Calculated properties

When ZrSnSSe3 (P3m1, no. 156) (+1.2% isotropic strain within the (0001) plane) is calculated with PBEsol, the calculated band gap is 0.5 eV.
When IrAl3 (Pmm2) is calculated with PBEsol, the volume is 14 Å³ per atom.
When ordered GaTe0.25Se0.5S0.25 (P3m1, no. 156) is calculated with PBE+D3(BJ), the electron effective mass is 0.12 electron masses.
We ran PBEsol on Mg6S3Te2Se (P31m, no. 157) and found that its electron effective mass is 0.23 electron masses.
When CdMnO2 (C2/m, no. 12) (uniaxial strain ε = +0.8% along [100]) is calculated with PBE+U (remark: doubtful), the largest spin moment on one atom is 4.663 μB, the energy relative to the unstrained cell is 0.373 meV/atom and the uniaxial stress, positive in tension is 1.159 GPa.
When Zn2CdO3 (Cmc21) (+1% biaxial strain in the (001) plane) is calculated with PBE, the lattice constant a is 10.34 Å, the lattice constant b is 5.961 Å, the lattice constant c is 5.363 Å, the density is 5.852 g/cm³, the mean distance to the nearest neighbour is 2.041 Å and the shortest distance from O to its first shell of neighbours is 2.002 Å.
When ZnBi2PbO6 (R3, no. 146) is calculated with PBEsol, the formation energy is -1.2 eV per atom.
When ordered CuI0.25Cl0.75 (P-43m, no. 215) ((111) in-plane biaxial strain of -3%, no out-of-plane cell relaxation) is calculated with PBEsol, the hole mass (harmonic mean over directions) is 1.068 m_e, the energy relative to the unstrained cell is 12.81 meV/atom and the mean in-plane stress, positive in tension is -2.073 GPa.
When Ba2LaSbO6 (R-3, no. 148) is calculated with PBEsol, the volume is 16 Å³ per atom.
When ordered Sc0.75Ga0.25N (P21/m, no. 11) is calculated with rev-vdW-DF2 (remark: doubtful: it includes the strain energy of another functional's geometry), the formation energy is -1.6 eV per atom.
We ran PET-MAD-S 1.6 (machine-learned potential) on yttrium monoaluminate (R-3c, no. 167) (external pressure of 2 GPa) and found that its volume is 10 Å³ per atom. Experimentally, YAlO3 (P63/mmc) at ambient pressure has a volume of 12.34 Å³/atom (diffraction).
When gallium mononitride (+2% isotropic strain within the (0001) plane) is calculated with HSE06@PBE, the calculated smallest direct gap is 2.636 eV. When unstrained GaN (2H, P63mc) is measured, the band gap is 3.39 eV (300 K).
When ZrNbN2 (R-3m) is calculated with PW91, the calculated band gap is 0.0 eV.
We ran HSE06 on Pb7S4Se3 (R3m, no. 160) (remark: doubtful: it includes the strain energy of another functional's geometry) and found that its energy relative to the R-3m order with 29% unlike pairs is -0.019 meV/atom.
We ran PET-MAD-S 1.6 (machine-learned potential) on LiPdGa2 (Fm-3m) (at 5 GPa) and found that its shear modulus (Hill average) is 25.64 GPa, its Young's modulus (Hill average) is 70.99 GPa, its elastic constant C11 is 102.9 GPa, its elastic constant C12 is 102.3 GPa, its elastic constant C44 is 83.94 GPa and its Poisson's ratio (Hill average) is 0.385.
We ran revPBE on CuRu3 (R-3m, no. 166) (remark: doubtful) and found that its mean Fermi velocity is 4.983 10⁵ m/s.
We ran PBE on GaAl2N3 (Cm, no. 8) (uniaxial strain ε = +3% along [100]) and found that its longest distance from Al to its first shell of neighbours is 1.947 Å and its mean transverse strain is -0.695 %.
We ran HSE06@PBE on an ultrathin sheet of ordered W0.5Mo0.5O3 (biaxially strained in plane by +3%) (remark: doubtful) and found that its electron affinity is 6.5 eV.
We ran PBEsol on Ru2Ni3Zn (P4/mmm, no. 123) (remark: doubtful) and found that its density of states within about 0.4 eV of the Fermi level is 1.109 states/eV per atom.
We ran MACE-MPA-0 (machine-learned potential) on SmMn2Si2 (I4/mmm, no. 139) ((001) in-plane biaxial strain of -3%, no out-of-plane cell relaxation) and found that its lowest optical phonon at the zone centre (negative if imaginary) is 158.2 cm⁻¹.
When zinc tin antimonide (I-42d, no. 122) (external pressure of 4 GPa) is calculated with r2SCAN, the volume is 29 Å³ per atom.
When Sc2Ge2Se5 (P-3m1) is calculated with GLLB-SC, the calculated band gap is 1.3 eV.
We ran MACE-MPA-0 (machine-learned potential) on Al3FeCo2Ni2 (I4mm) (+0.8% uniaxial strain along [100]) and found that its energy relative to the unstrained cell is 0.480 meV/atom and its uniaxial stress, positive in tension is 1.636 GPa.
When Cu2NiSn (Pmmn, no. 59) (+3% isotropic strain within the (001) plane) is calculated with PBEsol, the calculated band gap is 0.0 eV.